DFT results

C4Si2TiW (P3m1), ordered P3m1 structure with 30% unlike-atom pairs
functional: PET-OMAD-S (machine-learned potential)
c44: 42.57 GPa
frequency of the highest optical mode at Γ in the computed cell: 794.3 cm⁻¹
E − E(P3m1 order, 20% unlike pairs): 13.46 meV atom⁻¹
isotropic Poisson ratio (VRH): 0.334
vL (polycrystal): 7.098 km/s
polycrystalline shear wave velocity: 3.548 km/s

At2Cl2Cs2Sn (I4/mmm)
functional: PBEsol
CBM effective mass: 0.25 m₀

Mo3Ta5 (P4/mmm)
functional: PET-OMat-S (machine-learned potential)
E_form: -0.16 eV per atom

Au5Mo (P2/m), +0.8% isotropic strain within the (001) plane
functional: HISS
electronic density of states near the Fermi level (within about 0.4 eV): 0.279 states/eV per atom
maximum spin magnetic moment on a single atom: 2.992 Bohr magnetons

CuS2Sr (P4/mmm)
functional: r2SCAN
electronic density of states near the Fermi level (within about 0.2 eV): 0.277 states/eV per atom
average band velocity magnitude at EF: 6.763 10⁵ m/s

Ba2HgAs2 (Cmc21)
functional: PET-OMat-S (machine-learned potential)
bulk elastic modulus: 33 GPa

Ag2Au2BiSn (Cmcm)
functional: PBEsol
cell volume per atom: 20.6 A^3/atom

Al4C2SeSn (P-6m2)
functional: PET-OMat-S (machine-learned potential)
softest optical mode frequency at q = 0 (negative if unstable): 43.25 cm⁻¹

PPtRu (F-43m)
functional: PBEsol+DMFT
maximum long-time d-shell magnetic moment in the paramagnetic phase: 0.046 Bohr magnetons
largest instantaneous d-shell moment m_inst: 1.458 Bohr magnetons
quasiparticle mass renormalisation: 1.104

AgAu2In (I4/mmm)
functional: PBEsol
ΘD (elastic): 160.8 K

CdBiAsO5 (P-1), -3% biaxial strain in the (001) plane
functional: HSE06
calculated band gap Eg: 4.34 eV

Cu2Se2TeTi (Imm2)
functional: PET-OMat-S (machine-learned potential)
E_form: -0.44 eV per atom

AlCoCu (I4mm), -1.5% [100] uniaxial strain
functional: OFR2
electronic density of states near the Fermi level (within about 0.2 eV): 0.476 states/eV per atom
average band velocity magnitude at EF: 3.971 10⁵ m/s

Be3Hg3SeTe5 (P3m1), +2% [0001] uniaxial strain
functional: PET-OMAD-S (machine-learned potential)
total energy per atom referenced to zero strain: 3.085 meV atom⁻¹
applied uniaxial stress (σ > 0 for tension): 1.833 GPa

GaNiTa (P-62m)
functional: PBEsol
E_form: -0.36 eV per atom

Ba2InMnO5 (Ima2)
functional: PBE+U
net spin moment: 0.45 μ_B/atom

ordered PtS1.5Te0.5 (P3m1)
functional: rVV10
remark: without LO-TO splitting
highest optical phonon frequency at Γ: 304 cm⁻¹

C7H9NO2Se (P1), +2.4% uniaxial deformation along [001], cell otherwise fixed
functional: HSE06+D3
remark: doubtful: a control may not isolate what it is meant to, or may not be quite as described
calculated smallest valence-to-conduction band gap at the same k-point: 5.222 eV
total energy per atom referenced to zero strain: 0.261 meV atom⁻¹
applied uniaxial stress (σ > 0 for tension): 0.815 GPa

BIn3N2P2 (P3m1)
functional: r2SCAN
E_form: -0.05 eV per atom

CeIn3Y2 (P4/mmm)
functional: LDA
electronic density of states near the Fermi level (within about 0.2 eV): 1.745 states/eV per atom
spin polarization near the Fermi level: 43.79 %
maximum spin magnetic moment on a single atom: 0.540 Bohr magnetons

H2I4KRb (I422), -1.5% [100] uniaxial strain
functional: PBEsol
cell volume per atom: 34.8 A^3/atom

Sr4CuAuSb2 (P4/mmm), on the lattice of Sr4CuAuBi2
functional: MACE-MPA-0 (machine-learned potential)
G_VRH: 16.05 GPa
VRH Young's modulus: 39.59 GPa
c11: 44.90 GPa
c12: 20.70 GPa
c13: 8.95 GPa
c33: 55.95 GPa

F5Ta (P4/n)
functional: HSE06+D3
cell volume per atom: 14.5 A^3/atom
experimental value: F5Ta (C2/m): volume 14.23 Å³/atom (diffraction)

As2MoNi9 (P4/mmm), +2.4% isotropic strain within the (110) plane
functional: SevenNet-l3i5 (machine-learned potential)
cell volume per atom: 11.8 A^3/atom